DFT results

Within r2SCAN+rVV10, a FeCoB2(010) slab (space group Amm2) (7.2-Å-thick slab) is found to have a density of states within about 0.2 eV of the Fermi level of 0.589 states/eV per atom, a spin polarisation near the Fermi level of -37.88 % and a largest spin moment on one atom of 2.615 μB.
A neutral S vacancy (next to 1 Mo and 2 Ta) in a sheet of TaWMoS6 (27-atom cell) was studied in optB88-vdW, where its density of states within about 0.4 eV of the Fermi level equals 0.403 states/eV per atom.
The (110) surface of ZrSSe (space group Imma) (8.0 Å film) was studied in r2SCAN, where its mean distance to the nearest neighbour equals 2.531 Å, its distance between the film's outermost nuclei equals 5.952 Å and its shortest distance between two atoms equals 2.444 Å.
Within PBE, an In substitutional on Mg (site 2 of 2) in Mg6AlSn (space group P-6m2) (1 of 18 replaced) is found to have a substitution energy of 0.05 eV.
Within PBE, an Al substitutional on Si (site 1 of 2) in ScSi2TaO8 (space group I-4m2) (x_Al = 16.7%) (remark: doubtful: the moment doesn't fit the electron count, so bands are partly filled on this k-mesh) is found to have a net spin moment of the cell of 0.777 μB and a largest spin moment on one atom of 0.105 μB.
Within PBE, a columbite TiO2(010) slab (11.0-Å-thick slab) is found to have a calculated band gap of 2.71 eV. Experimentally, TiO2 (Pbcn) has an optical gap of 3.18 eV (nanostructure, roughly, taken as an indirect gap, at an unstated temperature, by EELS and diffuse reflectance, on a nanocrystalline powder).
ScGa2AlO6 (space group Cm) was studied in PW91, where its calculated widest gap near the Fermi level equals 3.429 eV and its calculated gap between filled and empty levels equals 3.429 eV.
Within PBE, a Li2ZnSi3(11-20) slab (space group P3m1) (6.1-Å-thick slab) is found to have a mean distance to the nearest neighbour of 2.502 Å, a distance between the film's outermost nuclei of 4.465 Å and a shortest distance between two atoms of 2.339 Å.
Within revPBE, a P substitutional on S (site 4 of 4) in CdZn2S2Se (space group Cm) (x_P = 25%) is found to have a calculated widest gap near the Fermi level of 0.703 eV and a calculated gap between filled and empty levels of 0.000 eV.
Within PBEsol, NaBi3 (space group P63/mmc) is found to have a calculated band gap of 0.00 eV.
K2GeF6 (space group P-3m1) was studied in RPBE (remark: doubtful: it includes the strain energy of another functional's geometry), where its formation energy equals -2.69 eV per atom. Measurements on K2GeF6 (P-3m1) find a formation enthalpy of -2603 kJ/mol (298 K).
Within HSE06@PBE, a neutral Si-on-Ge antisite in zinc-blende SiGe (space group F-43m) (32-atom cell) is found to have a calculated widest gap near the Fermi level of 1.128 eV and a calculated gap between filled and empty levels of 1.128 eV. Measurements on Si0.5Ge0.5 (alloy, amorphous) find an optical gap of 1.45 eV (film, hydrogenated a-Si,Ge:H, about 50 at.% Ge, glow discharge, Tauc plot).
rhombohedral perovskite LaAlO3 was studied in PBE, where its electron effective mass equals 0.97 electron masses.
A neutral N-site vacancy (next to 3 Hf and 3 Zr) in HfZr4CN4 (space group C2/m) (periodic cell with 30 atoms) was studied in LDA, where its density of states within about 0.4 eV of the Fermi level equals 0.300 states/eV per atom.
A vanadium substitutional on Sn (site 2 of 2) in SnSiO4 (space group P2) (1 of 6 replaced) was studied in PBE (remark: doubtful: the moment doesn't fit the electron count, so bands are partly filled on this k-mesh), where its net spin moment of the cell equals 0.889 μB and its largest spin moment on one atom equals 0.672 μB.
MgZnO2 (space group Pmc21) was studied in HSE06@PBE, where its calculated smallest direct gap equals 3.889 eV. Experiment gives MgZnO2 (alloy, P63mc) a band gap of 4.5 eV (film).
C substituting for N (next to 2 Al and 2 Ga) in GaAl4N5 (space group Imm2) (20% C) was studied in PBE0, where its calculated gap between filled and empty levels equals 0.000 eV.
A Ge substitutional on C in WC (space group Immm) (-1.5% (110) epitaxial strain, dopant fraction 1/16) was studied in PBE, where its density of states within about 0.4 eV of the Fermi level equals 0.474 states/eV per atom.
The (11-20) surface of ZrNbBSi (space group R3m) (5.1 Å film) was studied in PBE, where its mean distance to the nearest neighbour equals 2.363 Å, its distance between the film's outermost nuclei equals 4.029 Å and its shortest distance between two atoms equals 2.224 Å.
Within r2SCAN, a Si4C(11-20) slab (space group R3m) (5.2-Å-thick slab) is found to have a work function of 4.92 eV.
A neutral Se-site vacancy in a sheet of WSSe (periodic cell with 36 atoms) was studied in PBE (remark: doubtful), where its ionization energy equals 5.76 eV.
A Cu substitutional on Zn (site 2 of 4) in Mg2Zn4S3Se3 (space group P3m1) (1 of 12 replaced) was studied in PET-OMat-S (machine-learned potential), where its substitution energy equals 1.58 eV.
Within PBEsol, FeScO3 (space group R32) is found to have a largest spin moment on one atom of 3.453 μB. Experiment gives FeScO3 (R3c) an ordered moment of 3.71 μB (for Fe, 5 K, neutron powder diffraction).
Ti2SiGe3 (space group P2/c) was studied in LAK, where its density of states within about 0.4 eV of the Fermi level equals 0.347 states/eV per atom.
Within PBEsol, h-WO3 (space group P6/mmm) is found to have a lattice constant a of 7.403 Å, a lattice constant c of 3.808 Å, a density of 6.390 g/cm³, a mean distance to the nearest neighbour of 1.905 Å and a shortest distance between two atoms of 1.904 Å. In experiments on it, a = 7.298, c = 3.899 Å (diffraction). In experiments on WO3 (P21/c), the density is 7.16 g/cm³.
a Cu4TiS4(001) slab (space group I-42m) (5.3-Å-thick slab) was studied in PBE, where its surface energy equals 0.31 J/m².
A C substitutional on O in CsOs2O6 (space group I41/amd) (1 of 24 replaced) was studied in PBEsol (remark: doubtful: the average over energy may be far from the value at the Fermi level itself, and can even change the other way), where its density of states within about 0.4 eV of the Fermi level equals 0.529 states/eV per atom.
A sheet of In2SeS (space group R3m) (1 layer) was studied in HSE06@PBE (remark: doubtful), where its electron affinity equals 4.33 eV.
Within AM05, an In2GaSb3(100) slab (space group Imm2) (4.5-Å-thick slab) is found to have a calculated band gap of 1.16 eV.
Within PBE, a neutral Ge-site vacancy in Ti2SiGe (space group P2/m) (periodic cell with 24 atoms) is found to have a density of states within about 0.4 eV of the Fermi level of 0.752 states/eV per atom.
An isolated sheet of tetragonal CuI (3-layer stack) was studied in r2SCAN+D3(BJ), where its electron affinity equals 2.55 eV. Measurements on CuI (F-43m) find an electron affinity of 3 eV.
a NiCu2Al3(10-10) slab (space group P-3m1) (7.1-Å-thick slab) was studied in PBE, where its density of states within about 0.2 eV of the Fermi level equals 0.363 states/eV per atom.